* WMoS2Se2 (P3m1), +1% uniaxial strain along [11-20]: GLLB-SC theoretical direct band gap 1.681 eV; vs observed: WMoS2Se2 (alloy, P63/mmc): optical gap = 1.74 eV (nanostructure, UV-Vis absorbance)